First-principles data

Calculations on Pb$_{3}$SbTe$_{2}$ (#164) with r2SCAN+rVV10 yield a D$_{calc}$ of 8.35 g/cc, a formation energy with respect to competing phases of 77 meV per atom, a crystal binding energy relative to isolated atoms of 3.09 eV per atom and a density of states at the Fermi energy of 0.77 per eV per atom.

Calculations on CdAg$_{2}$P$_{8}$ (#14) (temperature: 300) with GGA-PBEsol yield a κ$_{L}$ along the c axis at 300 K from the phonon BTE with PBEsol of 0.97 W m⁻¹ K⁻¹.

With Boltzmann equation in PET-MAD, on a structure that the potential relaxed and DFT didn't, we obtain for Cs2ZnSiTe4 (C2/c) (temperature: 300) a relative weight of the Wigner coherence term in κ$_{lat}$ at 300 K (BTE with an ML interatomic potential) of 30.04 %, a Γ$_{4ph}$/Γ$_{total}$ of heat-carrying modes (300 K, BTE, ML potential) of 9.7 %, a cutoff MFP giving half of the total lattice thermal conductivity at 300 K by the BTE with a machine-learned force field of 18.6 nm, a BTE-calculated a-axis lattice thermal conductivity κ$_{L}$ at T = 300 K using a machine learning potential (MLP) of 0.41 W m⁻¹ K⁻¹, a bb component of the lattice thermal conductivity tensor at 300 K (BTE with MLIP force constants) of 0.40 W m⁻¹ K⁻¹ and a κ$_{L}$ along c at 300 K (MLIP-BTE) of 0.25 W m⁻¹ K⁻¹.

Calculations on Zn2GeSiAs4 (P2221) with HSE yield a theoretical minimum vertical gap between the valence and conduction bands of 1.41 eV, a theoretical E$_{g}$ (with SOC) of 1.34 eV, a D$_{calc}$ of 4.96 g/cc and a formation energy with respect to competing phases of 1 meV per atom.

With r2SCAN+rVV10, we obtain for Mo$_{3}$S$_{3}$Br(01$\bar{1}$2) (#148) a work function Φ of 5.00 eV.

Calculations on ordered Hf$_{0.25}$Zr$_{0.5}$Ti$_{0.25}$O$_{2}$ (#4) with r2SCAN+rVV10 yield a B$_{0}$ of 172 GPa.

Calculations on PdBa$_{4}$Sb$_{2}$ (#122) with r2SCAN+rVV10 yield a D$_{calc}$ of 5.54 g/cc, a formation energy with respect to competing phases of 54 meV per atom and a crystal binding energy relative to isolated atoms of 3.76 eV per atom.

Calculations on Mn$_{7}$Ba$_{9}$O$_{20}$ (#15) with r²SCAN yield a magnetic moment of 0.00 μB per atom.

With r²SCAN, we obtain for CrAg$_{3}$O$_{4}$ (#5) a D$_{calc}$ of 6.30 g/cc, a formation energy with respect to competing phases of 115 meV per atom and a crystal binding energy relative to isolated atoms of 3.84 eV per atom.

With HSE, we obtain for Cs2TlInSb2 (C2/c) a theoretical band gap E$_{g}$ of 0.18 eV.

Calculations on CaBC$_{5}$ (#38) with GGA-PBEsol yield a D$_{calc}$ of 2.45 g/cc, a formation energy with respect to competing phases of -24 meV per atom and a density of states at the Fermi energy of 0.21 per eV per atom.

With HSE, we obtain for rutile HfO$_{2}$ (#136) a theoretical minimum vertical gap between the valence and conduction bands of 5.63 eV. Experiment gives HfO2 (monoclinic, P21/c) a smallest direct gap of 5.61 eV (powder, 300 K, diffuse reflectance).

Calculations on Cu$_{3}$Ni$_{2}$Fe$_{3}$(1 0 4) (#123) with r²SCAN yield a surface formation energy of 2.04 J m-2.

With r2SCAN+U, we obtain for CuFeO2 (Pna21) a B$_{0}$ of 87 GPa. In the lab, CuFeO2 (R-3m) shows a bulk modulus of 148 GPa (powder, high-pressure X-ray diffraction).

With r2SCAN+rVV10, we obtain for Hg2GeTe4 (I-4) a magnetic moment of 0.00 μB per atom.

Calculations on PbInSeI (R3m) with Boltzmann equation in r2SCAN+rVV10 yield a relative coherence contribution to the lattice thermal conductivity at 300 K (BTE, r2SCAN) of 17.00 %, a ratio of maximum to minimum directional lattice thermal conductivity at 300 K from the Boltzmann transport equation with the r2SCAN functional of 1.20, a smallest eigenvalue of the κ$_{L}$ tensor at 300 K (r2SCAN-BTE) of 0.68 W m⁻¹ K⁻¹, a mean ratio of phonon line width to phonon frequency at 300 K (DFT-BTE, r2SCAN) of 7.40 % and an average κ$_{lat}$ (r2SCAN+vdW, 300 K) of 0.77 W m⁻¹ K⁻¹.